With r2SCAN meta-GGA, we obtain for tetragonal CoFe₃Y₄B₄ [P4̄2m] a formation enthalpy of -0.3 eV/atom.
With r2SCAN meta-GGA, we obtain for CaCuAs [P4/nmm] a mass density of 5.11 g/cc, an energy above the lowest-energy combination of other phases of 94 meV per atom and an energy of cohesion of 3.81 eV/atom.
Calculations on monoclinic Fe₃Mg₅H₂₀ [Cm] with r2SCAN meta-GGA yield a volume of 7 Å^3/atom.
With r2SCAN meta-GGA, we obtain for the (111) surface of Nb3Pd [Pm-3n] a work function of 3.8 eV.
Calculations on monoclinic ZrCu₂GeO₆ [C2/c] with r2SCAN meta-GGA yield a mass density of 5.25 g/cc and an energy of cohesion of 5.30 eV/atom.
Calculations on monoclinic Ge₃SiTe₅ [P2₁/c] with r2SCAN meta-GGA yield a mass density of 5.13 g/cc, an energy above the lowest-energy combination of other phases of 9 meV per atom and an energy of cohesion of 3.14 eV/atom.
Calculations on a (001)-oriented surface of tetragonal ThPt₂O₄ [I4₁/a] with r2SCAN meta-GGA yield a γ_surf of 1.3 J m⁻².
Calculations on tetragonal La₂O₃ (lanthanum oxide) [P4₂/mcm] (NSP calculation) with r2SCAN meta-GGA yield a volume of 19 Å^3/atom. In experiments on La2O3 (Ia-3), the volume is 18.62 Å³/atom (diffraction).
With r²SCAN+rVV10, we obtain for a (012̄)-oriented surface of triclinic Tl₄Sb₄TeS₇ [P1] a γ_surf of 0.3 J m⁻².
Calculations on L21 AlVNi₂ with r2SCAN meta-GGA yield a theoretical band gap of 0.0 eV. Experimentally, it has a band gap of 0 eV (Heusler, a metal, no gap).
With r2SCAN meta-GGA, we obtain for monoclinic In₃FeCaO₄ [Cm] a volume of 14 Å^3/atom.
Calculations on tetragonal TaSr₃O₅ [P4/mbm] with r2SCAN meta-GGA (remark: the magnetic order is undecided) yield a largest atomic magnetic moment of 0.28 μB, a magnetisation μ_0M of 0.00 T, a modulus of the electron spin polarization P(E_F) of 0.00 % and an energetic preference for ferromagnetism over the lowest-lying alternative ordering of -1 meV per magnetic atom.
Calculations on NiPd6Sn [P4/mmm] (double counting: fixed, bands: r2scan, kelvin: 600) with r²SCAN+DMFT at 600 K with a fixed double counting, paramagnetic yield an energy gap from paramagnetic DMFT of 0.0 eV, a largest screened local moment along one axis from paramagnetic DMFT of 0.70 μB and a largest DMFT instantaneous on-site magnetic moment (z component) of 1.05 μB.
Calculations on cubic Sm₁₆AsS₁₅ [Im3̄m] with the Hubbard-I limit (on PBEsol, with multiplets scaled to measurement) yield an energy of the unoccupied 4f level above the Fermi level of 0.40 eV and a lanthanide valence in the Hubbard-I approximation of 3.
Calculations on TiMn2N [I4/mmm] with r2SCAN meta-GGA yield a largest atomic magnetic moment of 3.83 μB, a magnetisation μ_0M of 0.00 T, a modulus of the electron spin polarization P(E_F) of 0.00 % and an energetic preference for ferromagnetism over the lowest-lying alternative ordering of -242 meV per magnetic atom.
Calculations on a (101̄1)-oriented surface of hexagonal ZrN (zirconium nitride) [P6₃/mmc] with r2SCAN meta-GGA yield a work function of 3.9 eV. Experiment gives ZrN (Fm-3m) a work function of 3.9 eV.
Calculations on hexagonal Ge₂WN₄ [P6₃/mmc] (NSP calculation) with r2SCAN meta-GGA yield a mass density of 7.97 g/cc and an energy of cohesion of 5.34 eV/atom.
Calculations on monoclinic ZrPdCa₂O₆ [P2₁/c] with r2SCAN meta-GGA yield a mass density of 5.13 g/cc, an energy above the lowest-energy combination of other phases of 17 meV per atom and an energy of cohesion of 5.73 eV/atom.
With r²SCAN+rVV10, without spin-orbit coupling, over all directions, we obtain for triclinic KP₃I₄ [P1̄] an electron band mass of 0.66 mₑ.
Calculations on a (110)-oriented surface of tetragonal WRh₂O₆ [P4₂/mnm] with r²SCAN+rVV10 yield a work function of 5.9 eV.
With r2SCAN meta-GGA, we obtain for hexagonal In₃N [P6₃/m] a formation enthalpy of 0.4 eV/atom.
With r²SCAN+U, we obtain for Cu4FeAl3O8 [P2/m] a mass density of 5.23 g/cc and an energy above the lowest-energy combination of other phases of 10 meV per atom.
With r²SCAN+DMFT at 600 K with a fixed double counting, paramagnetic, we obtain for orthorhombic GaIrFe [Pnma] (double counting: fixed, kelvin: 600) an energy gap from paramagnetic DMFT of 0.0 eV.
With r²SCAN+rVV10, we obtain for monoclinic FeCsSe₂ [C2/m] a mass density of 4.65 g/cc, an energy above the lowest-energy combination of other phases of -60 meV per atom and an energy of cohesion of 3.75 eV/atom.
With HSE06 hybrid DFT, we obtain for tetragonal WRuO₄ [P4̄2₁m] a bulk modulus K at the HSE06 level of 278 GPa, a shear modulus calculated with the HSE06 hybrid functional of 113 GPa and a HSE06 Young's modulus of 297 GPa.
With r2SCAN meta-GGA, we obtain for monoclinic GaLuO [P2₁/c] a volume of 16 Å^3/atom.
Calculations on orthorhombic K₃OsNb₂O₁₂B₂ [Ima2] with HSE06 hybrid DFT yield a largest atomic magnetic moment of 1.28 μB, a magnetisation μ_0M of 0.00 T and an energetic preference for ferromagnetism over the lowest-lying alternative ordering of -66 meV per magnetic atom.
With r2SCAN meta-GGA, we obtain for NaLiCuOF2 [I4/mmm] a volume of 11 Å^3/atom.
With r2SCAN meta-GGA, we obtain for tetragonal AgMgBa₄Si₂ [I4/mcm] a formation enthalpy of -0.3 eV/atom.
With r2SCAN meta-GGA, we obtain for tetragonal Co₂BaN₂ [I4/mcm] (remark: the magnetic order is undecided) a largest atomic magnetic moment of 0.53 μB, a magnetisation μ_0M of 0.00 T, a modulus of the electron spin polarization P(E_F) of 0.00 % and an energetic preference for ferromagnetism over the lowest-lying alternative ordering of -1 meV per magnetic atom.
With r²SCAN+rVV10, we obtain for CaBi2O4 [C2/m] an average discharge voltage to a 1.5 V cutoff vs. Li metal of 1.86 V, a Li storage capacity down to 1.5 V of 308 mAh/g, a relative volume change upon reaction with lithium down to 1.5 V of 43 % and a fraction of the capacity that full reduction of Bi could account for of 100 %.
With r2SCAN meta-GGA, we obtain for InZrTaN4 [P4122] a volume of 13 Å^3/atom.